Calculated properties

Formula; Symmetry; Case; Functional; Remark; Cell volume per atom [A^3/atom]; observed
orthorhombic tridymite (silica); #20; -2.4% equibiaxial strain in (001); PBE+D3(BJ); -; 12.7; unstrained SiO2 (C2221): volume 15.08 Å³/atom (diffraction)
Ge₄SiSn₃; #146; -; PBE; -; 25.1; -
perovskite rubidium manganese fluoride; #221; -; SevenNet-0 (machine-learned potential); -; 16.1; -
AuScTe₂; #164; -; LDA; -; 24.0; -
chalcopyrite copper indium sulfide; #122; uniaxial strain ε = +0.75% along [110]; CHGNet 0.3.0 (machine-learned potential); -; 21.7; unstrained CuInS2 (I-42d): volume 21.20 Å³/atom (diffraction)
GeNbS₈SiY; #119; -; LDA; -; 21.0; -
rock salt silver bromide; #225; -; PBEsol; -; 22.8; volume 24.07 Å³/atom (diffraction)
GaIn₃N₄; #156; -1% equibiaxial strain in (0001); PET-OMat-S (machine-learned potential); -; 14.8; -
CaHf₂O₆Sn; #38; -; r2SCAN; -; 13.9; -
β-magnesium arsenide; #164; +2% equibiaxial strain in (101̄0); revTPSS; -; 21.8; unstrained Mg3As2 (Pn-3m): volume 22.70 Å³/atom (diffraction)
CSW; #12; under an applied pressure of 2.5 GPa; PBE; -; 11.8; -
wurtzite gallium antimonide; -; -; PBE; -; 30.0; -
BiFe₂O₆Ru; #146; +1% equibiaxial strain in (0001); PBEsol; doubtful; 11.3; -
CuSbF4; Cmmm; at 12 GPa; PBEsol; -; 12.9; -
Ti2PdZn; P4/mmm; -1% biaxial strain in the (001) plane; PBEsol; -; 15.0; -
GePt₄Si₃; #6; uniaxial strain ε = +2% along [100]; LDA; -; 15.2; -
BiNaSe₂; #123; -; LDA; -; 25.1; -
CdHgSe₂; #156; under an applied pressure of 1 GPa; PBE+SOC; -; 29.6; -
CaSn; Cmcm; +2% uniaxial strain along [001]; PBE; -; 31.0; -
C₂SiTa; #156; 38% unlike-species pairs, P3m1 ordering; PBE; -; 12.5; -
Cu2BiGaO4; P-3m1; -; LDA; -; 13.4; -
Co₃RuSi₈; #166; -; r2SCAN; -; 13.1; -
Cu3Au-type Ir₃Zr; -; +1% equibiaxial strain in (001); MACE-MPA-0 (machine-learned potential); -; 16.0; unstrained Ir3Zr (Pm-3m): volume 15.29 Å³/atom (diffraction)
Zn2SnGeO6; R3; -; rigid-ion Morse (force field); -; 10.4; -